Calculated properties

formula; symmetry; system; theory; remark; result; experiment
WMoS3Se; Cm; -; rVV10; -; calculated bandgap 0.79 eV; -
TaWMo2N4; C2; -; optB88-vdW; -; average DOS within approximately ±0.4 eV of the Fermi level 0.526 states/eV per atom; -
Ni2CuAl4; C2/m; -; DFT-LDA; doubtful: it includes the strain energy of another functional's geometry; E_f -0.45 eV/atom; -
Ca3Au4Zn2In2; P-3m1; neutral native zinc interstitial, 33-atom host supercell; SG4; -; average DOS within approximately ±0.4 eV of the Fermi level 0.441 states/eV per atom; -
IrRh4Al5; P4/mmm; neutral Al vacancy (site 3 of 3), 40-atom cell; r2SCAN meta-GGA; -; "average outward displacement of the defect's nearest neighbors -0.016 angstrom; maximum atomic displacement in the host lattice 0.093 angstrom"; -
PdAl4Si; I41/amd; (110) surface, 10.5 Å thick layer; HSE06 hybrid DFT; doubtful: it includes the strain energy of another functional's geometry; surface formation energy 1.15 J m⁻²; -
MgHgS2; Cm; gold on the magnesium site (site 2 of 2), 1 out of 8; GAM; doubtful: it includes the strain energy of another functional's geometry; substitution energy E_sub 3.33 eV; -
L12 NbRu3; Pm-3m; Ir substituting for Nb, 1 in 8; AM05; doubtful: it includes the strain energy of another functional's geometry; substitution energy E_sub 0.68 eV; -
Ta2WTiC4; I-4m2; (100) surface, 11.0 Å thick layer; rMS-RPBEl; doubtful: it includes the strain energy of another functional's geometry; surface formation energy 1.37 J m⁻²; -
Ba2LaRuO6; P-1; neutral lanthanum-on-barium antisite defect, 30-atom host supercell; r2SCAN meta-GGA; not the ground state; "average outward displacement of the defect's nearest neighbors -0.084 angstrom; maximum atomic displacement in the host lattice 0.330 angstrom"; -
Ca2Pd2Ge; C2/c; -; r2SCAN meta-GGA; -; "unit cell dimension a 9.709 angstrom; cell parameter along the b axis 5.618 angstrom; length of lattice vector c 7.954 angstrom; volumetric mass density 5.733 g cm⁻³; average nearest-neighbor distance ⟨d_NN⟩ 2.732 angstrom; β (conventional cell) 102.5 deg"; -
Pt12Te15I; R3m; -; HSE06 hybrid DFT; -; average DOS within approximately ±0.4 eV of the Fermi level 0.280 states/eV per atom; -
Sr2Zn4In3Ge; C222; mercury on the zinc site (site 2 of 3), 1 out of 12; AM05; doubtful: it includes the strain energy of another functional's geometry; substitution energy E_sub -0.17 eV; -
B5N4As; Imm2; Zn substituting for B (next to 3 N), 10% Zn; HSE06 hybrid DFT; -; average DOS within approximately ±0.4 eV of the Fermi level 0.018 states/eV per atom; -
TaNb2O6; P42/mnm; (001) surface, 17.5 Å thick layer; r2SCAN meta-GGA; -; "average nearest-neighbor distance ⟨d_NN⟩ 1.998 angstrom; geometric slab thickness excluding atomic radii 16.07 angstrom; separation of the closest pair of atoms 1.944 angstrom"; -
monoclinic wolframite-type copper tungstate; -; -; GGA-PBEsol; not the ground state; "average DOS within approximately ±0.4 eV of the Fermi level 0.327 states/eV per atom; spin polarization near the Fermi level -45.25 %; maximum site-projected spin moment 0.618 μB"; CuWO4 (triclinic cuproscheelite, P-1): ordered moment = 0.67 μB (for Cu)
rock salt neptunium antimonide; -; -; GGA-PBEsol; -; unit cell dimension a 6.119 angstrom; a = 6.254 Å (NaCl type)
Ta2Ti4SnPb; C2; -; SevenNet-0 (machine-learned potential); -; "S-wave velocity of the polycrystalline material 1.758 km/s; Debye temperature from elastic constants 223.4 K"; -
Hf4VN4; I4/m; (100) surface, 6.9 Å thick layer; HSE06 hybrid DFT; -; calculated bandgap 0.00 eV; -
SrCu2GeSe4; Ama2; indium on the germanium site, 25% In doping; GGA-PBEsol; -; "calculated max. energy gap near E_F 0.709 eV; calculated E_LUMO − E_HOMO 0.000 eV"; -
HfTaCN; P3m1; boron on the carbon site, 1 out of 9; HSE06 hybrid DFT; -; substitution energy E_sub 0.87 eV; -
Fe4NiGa2; R-3m; neutral gallium monovacancy, 28-atom host supercell; GGA-PBEsol; -; "average DOS within approximately ±0.4 eV of the Fermi level 0.734 states/eV per atom; spin polarization near the Fermi level -4.46 %; total spin moment per cell 33.49 μB; maximum site-projected spin moment 2.270 μB"; -
tellurium (Te); P212121; (010) surface, 8.5 Å thick layer; WC; doubtful: it includes the strain energy of another functional's geometry; surface formation energy 0.17 J m⁻²; -
Hf2ZrTiSi8; C222; -; GGA-PBEsol; -; E_f -0.63 eV/atom; -
Hg5Zn2Se2Te5; Cm; In substituting for Hg (site 5 of 5), 1 in 15; HSE06 hybrid DFT; doubtful: it includes the strain energy of another functional's geometry; substitution energy E_sub 0.02 eV; -
LaAuAs; -; (11-20) film, about 9 Å thick (on the ordered crystal's own axes); HISS; -; calculated bandgap 0.00 eV; -
LaRhGa; P-62m; -; HSE06 hybrid DFT; -; calculated bandgap 0.00 eV; -
MgAlGaTe4; C2; -; GGA-PBEsol; -; average volume per atom 31.7 Å³/atom; -
TbZn3; Pnma; (001) surface, 4.9 Å thick layer; EV93; -; calculated bandgap 0.00 eV; -
ZrPdAg; I4mm; -; r²SCAN+SOC; -; E_f -0.48 eV/atom; -
Pt5Ag6; -; (100) surface slab, thickness ≈ 9 Å, indexed as {211} in the underlying cubic cell, Ni substituted for the outermost Pt; r2SCAN meta-GGA; doubtful; vacuum work function 4.46 eV; -
Hf2Ge; I4/mcm; zirconium on the hafnium site, 1 out of 16; MS2; doubtful: it includes the strain energy of another functional's geometry; substitution energy E_sub -0.15 eV; -